First-principles data

wurtzite MgTe (P6_3mc, hexagonal) | RPBE | volume 35.6 Å³/atom [experimental value: volume 33.00 Å³/atom (diffraction)]
orthorhombic Cd3F2Br2Cl2 (Fmmm, orthorhombic), ε_[010] = +2%, uniaxial | GGA-PBEsol | mean electronic relative permittivity 3.138
tetragonal NaLuO2 (I4_1/amd, tetragonal) | GGA-PBE | lowest optical phonon at the zone centre (negative if imaginary) 82.26 cm⁻¹ | mean electronic relative permittivity 3.638 | long-wavelength refractive index (mean over directions) 1.907 | birefringence (extraordinary less ordinary index) 0.016
trigonal BiGe2SbTe5 (P3m1, trigonal) | r2SCAN+rVV10 | hole mass (harmonic mean over directions) 0.089 m_e
rhombohedral BiAlS3 (R3c, rhombohedral), under 1.5 GPa | DFT-LDA | volume 20.0 Å³/atom
zinc blende Si0.5Ge0.5, under 3 GPa | DFT-LDA | volume 20.1 Å³/atom
tetragonal Sr2ZrMoO6 (P4/mmm, tetragonal) | GGA-PBE (remark: doubtful: it includes the strain energy of another functional's geometry) | formation energy -2.99 eV/atom
BaSrTi2O6 (P4/mmm) | r²SCAN | calculated smallest direct gap 2.486 eV [experimental value: BaSrTi2O6 (alloy, Pm-3m): smallest direct gap 3.96 eV (film, optical transmittance)]
β-Sn (I4_1/amd, tetragonal) | rev-vdW-DF2 (remark: without LO-TO splitting) | highest zone-center phonon 113 cm-1 [experimental value: highest zone-centre phonon 125.1 cm⁻¹ (beta-Sn, body-centred tetragonal, 300 K, Raman scattering)]
CsSnIBr2 perovskite (P4/mmm, tetragonal) | DFT-LDA | calculated smallest direct gap 0.299 eV [experimental value: CsSnIBr2 (alloy, Pm-3m): band gap 1.65 eV (optical absorption onset)]
orthorhombic HCrO2 (Cmcm, orthorhombic) | DFT-LDA (remark: doubtful) | largest spin moment on one atom 2.369 μB
orthorhombic TaOSe (Pmn2_1, orthorhombic) | GGA-PBEsol | lattice constant a 3.169 Å | lattice constant b 5.833 Å | lattice constant c 5.374 Å | density 9.224 g/cm³ | mean distance to the nearest neighbour 2.129 Å
MgZnO2 (R-3m), -2.4% biaxial strain in the (0001) plane, other dimensions held | GGA-PBE | lowest optical phonon at the zone centre (negative if imaginary) 171.8 cm⁻¹ | mean electronic relative permittivity 3.949 | long-wavelength refractive index (mean over directions) 1.987 | birefringence (extraordinary less ordinary index) 0.000
rhombohedral Pb2SnTiO6 (R3m, rhombohedral), ε_[0001] = +1.6%, uniaxial | GLLB-SC | electron effective mass 0.50 m_e
trigonal SnSi5C6 (P31m, trigonal) | RPBE | calculated band gap 2.53 eV
SbVTe4, ultrathin sheet, uniaxial strain of +1.5% in the sheet plane, transverse to the shortest primitive vector | GGA-PBE | work function 5.06 eV